Calculated properties

## ordered Sn<sub>0.5</sub>Si<sub>0.5</sub>O<sub>2</sub> (space group C2)
PBE results
ΔE<sub>f</sub>: -2.04 eV/atom

## ordered CuSn<sub>0.5</sub>Ge<sub>0.5</sub>O<sub>2</sub> (space group P-3m1)
r²SCAN results
remark: doubtful: it includes the strain energy of another functional's geometry
ΔE<sub>f</sub>: -0.82 eV/atom

## LiTlSnP<sub>2</sub> (space group P-4m2)
MACE-MPA-0 (machine-learned potential) results
ΔE<sub>f</sub>: -0.10 eV/atom

## GaAl3O6 (space group R-3)
LDA results
ΔE<sub>f</sub>: -2.98 eV/atom

## PbGeH<sub>8</sub> (space group Amm2)
PET-OMAD-S (machine-learned potential) results
remark: doubtful: it includes the strain energy of another functional's geometry
ΔE<sub>f</sub>: 0.22 eV/atom

## SiGa (space group F-43m)
LDA results
ΔE<sub>f</sub>: 0.31 eV/atom

## SrAu<sub>2</sub>S<sub>4</sub> (space group I4<sub>1</sub>/a)
PBEsol results
remark: doubtful: it includes the strain energy of another functional's geometry
ΔE<sub>f</sub>: -0.69 eV/atom

## ordered Sr<sub>0.5</sub>Ba<sub>0.5</sub>HfO<sub>3</sub> (space group P4/mmm)
vdW-DF-cx results
ΔE<sub>f</sub>: -3.65 eV/atom

## CdSiSb<sub>2</sub> (space group R3m)
rev-vdW-DF2 results
ΔE<sub>f</sub>: 0.22 eV/atom

## Mg<sub>2</sub>Zn<sub>4</sub>Se<sub>3</sub>Te<sub>3</sub> (space group P3m1)
RPBE+D3 results
ΔE<sub>f</sub>: -0.67 eV/atom

## ordered Hf<sub>0.5</sub>Zr<sub>0.5</sub>I<sub>2</sub>Cl<sub>2</sub> (space group P2)
PBE+D3(BJ) results
ΔE<sub>f</sub>: -1.58 eV/atom

## Ti<sub>3</sub>Mo<sub>3</sub>Al<sub>2</sub>C<sub>4</sub> (space group P3m1)
PET-OMat-S (machine-learned potential) results
ΔE<sub>f</sub>: -0.51 eV/atom

## HfO2 (space group Pca21)
PBEsol results
ΔE<sub>f</sub>: -3.61 eV/atom
experiment: HfO2 (monoclinic, P21/c): formation enthalpy -1140 kJ/mol (298 K)

## NiZnIn2 (space group P-3m1)
PET-OMat-S (machine-learned potential) results
ΔE<sub>f</sub>: -0.06 eV/atom

## YScN<sub>2</sub> (space group I4<sub>1</sub>/amd)
PET-OMat-S+D3(BJ) (machine-learned potential) results
ΔE<sub>f</sub>: -1.97 eV/atom

## NiAs-type PtSb
PBEsol results
ΔE<sub>f</sub>: -0.42 eV/atom
experiment: formation enthalpy -105 kJ/mol, or -0.545 eV/atom (298.15 K, direct synthesis calorimetry)

## ordered Hf<sub>0.5</sub>Ti<sub>0.5</sub>N (space group P4/mmm)
RPBE results
ΔE<sub>f</sub>: -1.75 eV/atom

## Mn<sub>3</sub>Co<sub>3</sub>In<sub>2</sub>N<sub>2</sub> (space group Pmmm)
PBE results
remark: doubtful: it includes the strain energy of another functional's geometry
ΔE<sub>f</sub>: -0.08 eV/atom

## AlB<sub>5</sub>N<sub>3</sub>P<sub>3</sub> (space group Cm)
PBE+D3(BJ) results
ΔE<sub>f</sub>: -0.36 eV/atom

## Ir<sub>6</sub>TaGeSi (space group P-6)
MACE-MPA-0 (machine-learned potential) results
ΔE<sub>f</sub>: -0.21 eV/atom

## Co<sub>2</sub>Cu<sub>2</sub>InTl (space group P-6m2)
PBE results
ΔE<sub>f</sub>: 0.33 eV/atom

## MgTi<sub>2</sub>O<sub>5</sub> (space group Cmc2<sub>1</sub>)
AM05 results
ΔE<sub>f</sub>: -3.12 eV/atom
experiment: MgTi2O5 (Cmcm): formation enthalpy -2509 kJ/mol (298 K, NIST-JANAF thermochemical tables)

## ordered Mg<sub>0.25</sub>Zn<sub>0.375</sub>Cd<sub>0.375</sub>O (space group Pm)
PBEsol results
ΔE<sub>f</sub>: -1.56 eV/atom

## C<sub>3</sub>GeSi<sub>6</sub> (space group R3m)
PBE results
ΔE<sub>f</sub>: 0.33 eV/atom

## Nb<sub>2</sub>CSi (space group Pmc2<sub>1</sub>)
PET-OMAD-S (machine-learned potential) results
ΔE<sub>f</sub>: -0.26 eV/atom

## ordered Ba<sub>0.5</sub>Sr<sub>0.5</sub>HfAu<sub>2</sub>Bi<sub>2</sub> (space group R3m)
PBEsol results
ΔE<sub>f</sub>: -0.38 eV/atom

## HfNbN<sub>2</sub> (space group Cm)
PBEsol results
ΔE<sub>f</sub>: -1.60 eV/atom

## icosahedral boron arsenide (B<sub>6</sub>As)
PET-MAD-S 1.6+D3(BJ) (machine-learned potential) results
ΔE<sub>f</sub>: -0.21 eV/atom

## ScB<sub>3</sub>N<sub>4</sub> (space group C2/m)
PET-OMAD-S (machine-learned potential) results
remark: doubtful: it includes the strain energy of another functional's geometry
ΔE<sub>f</sub>: -1.05 eV/atom

## NbOsO<sub>4</sub> (space group Cmmm)
PBEsol results
remark: doubtful: it includes the strain energy of another functional's geometry
ΔE<sub>f</sub>: -1.80 eV/atom

## Ga<sub>2</sub>PN (space group Ima2), C2 order
LDA results
ΔE<sub>f</sub>: -0.41 eV/atom

## PbSrHfTiO6 (space group F-43m)
WC results
ΔE<sub>f</sub>: -3.01 eV/atom